ordered TaMo₀.₅W₁.₅ (space group Cmmm) by PBEsol -> incompressibility 276 GPa
Cu4 O1 S3 (space group I4̄2m), at 2.5 gigapascals by r2SCAN -> density of electronic states g(E) within roughly 0.2 eV on either side of the Fermi level 0.414 states/eV per atom
Ga2 In1 Se1 Te2 (space group Cm) by LDA (remark: doubtful: it includes the strain energy of another functional's geometry) -> ΔHf -0.34 eV atom⁻¹
Cl6 Pb2 Rb1 Tl1 (space group R3) by WC -> electron effective mass 0.88 m_0
InGa3N4 (space group Pmm2) by mBJ -> theoretical electronic band gap 1.97 eV; vs experiment: InGa3N4 (alloy, P63mc): band gap = 2.55 eV (film, 105 nm, 295 K, optical transmission)
Be2STe (space group I-42d), +3.6% biaxial strain in the (001) plane, other dimensions held by PBEsol (remark: without LO-TO splitting) -> maximum zone-center phonon frequency (no LO-TO splitting) 547 1/cm
Hf1 Mg1 Pd1 Zr1 (space group P4mm) by PBEsol (remark: doubtful: it relaxed to a cell whose proportions differ from the given one's by over 8%) -> density of electronic states g(E) within roughly 0.4 eV on either side of the Fermi level 0.591 states/eV per atom
uzonite (As₄S₅), at 1 gigapascals by r2SCAN+D3(BJ) (remark: without LO-TO splitting) -> maximum zone-center phonon frequency (no LO-TO splitting) 385 1/cm
Ba2 Nb1 O6 Sn1 (space group Fm3̄m) by r2SCAN -> density of electronic states g(E) within roughly 0.2 eV on either side of the Fermi level 0.174 states/eV per atom
Mo1 Nb1 W1 (space group P3m1) by PBEsol -> phonon-limited basal-plane resistivity at 300 K 4.013 μΩ cm, c-axis ρe-ph at 300 K 3.942 μΩ cm, electron-phonon mass enhancement parameter λ 0.235, 300 K electron mean free path 19.86 nm
S8 Sc3 Y1 (space group P1) by PBEsol (remark: without LO-TO splitting) -> maximum zone-center phonon frequency (no LO-TO splitting) 509 1/cm
Cu2 Ge1 S1 Se2 (space group Cmc2₁) by HSE06 -> theoretical electronic band gap 1.00 eV
Fe1 Ir1 Ti1 Zn1 (space group F4̄3m) by r2SCAN+rVV10 (remark: doubtful) -> ΔHf -0.39 eV atom⁻¹
Br1 Cl3 Li2 Zn1 (space group Cm) by SG4 (remark: doubtful) -> hole eff. mass (directional harmonic avg.) 2.002 m_0
Nb3 S10 V1 (space group Pm) by r2SCAN+D3(BJ) (remark: without LO-TO splitting) -> maximum zone-center phonon frequency (no LO-TO splitting) 538 1/cm
Ag2 Cu1 P1 S4 (space group I4̄) by HSE06 (remark: doubtful: it includes the strain energy of another functional's geometry) -> ΔHf -0.31 eV atom⁻¹